Simulation summary

At the DFT (PBEsol) level, SrRuTeO6 (space group P312) ((0001) in-plane biaxial strain of -0.75%) shows a largest local spin magnetic moment μ_spin of 1.228 μB, a strain energy of 1.348 meV/atom and a half-trace of the in-plane stress tensor (compression negative) of -2.045 GPa.
At the HISS level, MgVF6 (space group C2/m) ((100) in-plane biaxial strain of +2%) shows a largest local spin magnetic moment μ_spin of 0.833 μB.
According to DFT (PBEsol), Ni4SnSiO8 (space group F-43m) (noncollinear tetrahedral spin configuration) has a largest local spin magnetic moment μ_spin of 1.528 μB and a relative energy E_rel (ferromagnetic start = 0) of 15.73 meV per Ni atom.
According to hybrid DFT (HSE06), TaRuAgO6 (space group P312) has a largest local spin magnetic moment μ_spin of 1.974 μB.
At the DFT (r2SCAN) level, Cs2Li2RhO4 (space group Immm) ((001) in-plane biaxial strain of +2%) shows a largest local spin magnetic moment μ_spin of 0.585 μB, a strain energy of 5.174 meV/atom and a half-trace of the in-plane stress tensor (compression negative) of 2.745 GPa.
According to DFT (r2SCAN), GdVO4 (space group I41/amd) (+0.5% uniaxial strain along [110]) has a largest local spin magnetic moment μ_spin of 6.750 μB.
At the hybrid DFT (HSE06) level, Au2FeGeSe4 (space group Pmn2_1) (remark: not the ground state) shows a largest local spin magnetic moment μ_spin of 3.424 μB.
According to hybrid DFT (HSE06), CdMn3Se2Te2 (space group R3m) (P = 0.5 GPa) (remark: not the ground state) has a largest local spin magnetic moment μ_spin of 4.664 μB.
At the WC level, LiMnAu2 (space group Fm-3m) (noncollinear tetrahedral spin configuration) shows a largest local spin magnetic moment μ_spin of 3.856 μB.
At the DFT (r2SCAN) level, BaMnSb2O8 (space group C2/m) (parallel (FM) spin order) shows a largest local spin magnetic moment μ_spin of 2.795 μB.
At the BLYP level, Cu2CrGaO4 (space group P-3m1) (magnetic ordering: 120° spiral) shows a largest local spin magnetic moment μ_spin of 2.332 μB and an E − E(FM start) of -31.75 meV per Cr atom.
At the hybrid DFT (HSE06) level, FeRuAg2O8 (space group I-4) shows a largest local spin magnetic moment μ_spin of 1.608 μB.
At the hybrid DFT (HSE06) level, TiNi7 (space group P-6m2) (on the lattice of VNi7) shows a largest local spin magnetic moment μ_spin of 0.995 μB.
At the hybrid DFT (HSE06) level, MnNbO3 (space group R-3) shows a largest local spin magnetic moment μ_spin of 4.506 μB.
According to HLE17, CuSnF6 (space group I4/m) has a largest local spin magnetic moment μ_spin of 0.767 μB.
According to hybrid DFT (HSE06), Na2CuBr4 (space group Cmmm) has a largest local spin magnetic moment μ_spin of 0.610 μB.
At the DFT (r2SCAN) level, K2VI5Br (space group I4mm) shows a largest local spin magnetic moment μ_spin of 1.365 μB.
According to hybrid DFT (HSE06), Pb2FeTaO6 (lead iron tantalate) (space group P4/mmm) (-3.6% biaxial (110) strain at constant perpendicular cell length) (remark: not the ground state) has a largest local spin magnetic moment μ_spin of 4.248 μB. Experiment gives unstrained Pb2FeTaO6 (alloy, R3m) an ordered moment of 3.08 μB (for Fe, 10 K, neutron powder diffraction).
At the DFT (r2SCAN) level, CrNiF6 (space group R-3) (-3% biaxial strain in the (0001) plane) shows a largest local spin magnetic moment μ_spin of 1.823 μB, a strain energy of 3.957 meV/atom and a half-trace of the in-plane stress tensor (compression negative) of -2.036 GPa.
At the revPBE0 level, RbFeO6I (space group P312) shows a largest local spin magnetic moment μ_spin of 1.957 μB.
At the r2SCAN+rVV10 level, NiAlCl6 (space group C2/m) (+3% biaxial strain in the (100) plane) shows a largest local spin magnetic moment μ_spin of 0.878 μB, a strain energy of 10.30 meV/atom and a half-trace of the in-plane stress tensor (compression negative) of 2.695 GPa.
According to DFT (r2SCAN), Ag3Ni2F7 (space group I4/mmm) (P = 16 GPa) has a largest local spin magnetic moment μ_spin of 1.768 μB.
At the BLYP level, MnO (manganese(II) oxide) (space group Cm) (P = 8 GPa) shows a largest local spin magnetic moment μ_spin of 4.030 μB. Measurements on MnO (Fm-3m) at ambient pressure find an ordered moment of 5 μB (for Mn, neutron diffraction).
At the vdW-DF-C09 level, BaRhSbO6 (space group P-31c) shows a largest local spin magnetic moment μ_spin of 0.967 μB.